Calculated properties

Within DD-RSH-CAM, Y2GeMoO8 in I-4 is found to have a calculated Eg^dir of 5.434 eV. Within HISS, rhombohedral Be2 Cd2 S3 Te1 in R3m is found to have a calculated Eg^dir of 2.337 eV and an orientationally averaged effective hole mass (harmonic average) of 0.381 mₑ. cubic Be3 Hg1 Se4 in P-43m was studied in HSE06, where its calculated Eg^dir equals 2.648 eV. Within evGW@r²SCAN, hexagonal elemental fluorine in P6_3/m (pressure: 1 GPa) is found to have a calculated Eg^dir of 13.91 eV. GaAl5SbAs5 in P3m1 (-4.5% biaxial strain in the (0001) plane, other dimensions held) was studied in evGW0@r²SCAN, where its calculated Eg^dir equals 1.709 eV. Within r²SCANh+SOC, rock-salt lead monoselenide (pressure: 6 GPa) (remark: doubtful: the gap is so narrow that the bands may be crossed or inverted) is found to have a calculated Eg^dir of 0.144 eV. In experiments on PbSe (rocksalt, Fm-3m) at ambient pressure, the smallest direct gap is 0.29 eV (300 K). Within r²SCAN+rVV10+SOC, tetragonal Ca2 Cu1 In1 S4 in I-42m is found to have a calculated Eg^dir of 1.258 eV. Within HLE17, RbNa2TeF in P4/mmm is found to have a calculated Eg^dir of 2.364 eV. Within AM05, triclinic Cl2 Li1 in P-1 is found to have a calculated Eg^dir of 2.603 eV. monoclinic Al1 Ga1 In2 N4 in Pm was studied in GW (G0W0 from HSE06), where its calculated Eg^dir equals 1.953 eV. C4N6 in Cmce was studied in r²SCAN+D3(BJ), where its calculated Eg^dir equals 1.640 eV. Within r2SCAN, tetragonal S2 Te1 Zn3 in I-4m2 (-1.5% strain applied along the [001] axis) is found to have a calculated Eg^dir of 1.733 eV. Within HSE06, tetragonal B2 In1 N2 P1 in I-4m2 is found to have a calculated Eg^dir of 1.009 eV. Within DD-r²SCANH, MgZn7O8 in P3m1 (-3% biaxial strain in the (0001) plane) is found to have a calculated Eg^dir of 3.781 eV. trigonal Cd2 Hg1 S4 Zn1 in P3m1 was studied in HISS, where its calculated Eg^dir equals 2.099 eV and its orientationally averaged effective hole mass (harmonic average) equals 0.418 mₑ. Within HSE06, zinc-blende aluminium arsenide (-0.75% biaxial strain parallel to (001)) is found to have a calculated Eg^dir of 2.929 eV. When unstrained AlAs (zinc blende, F-43m) is measured, the smallest direct gap is 2.9 eV (photoresponse of surface barrier contact).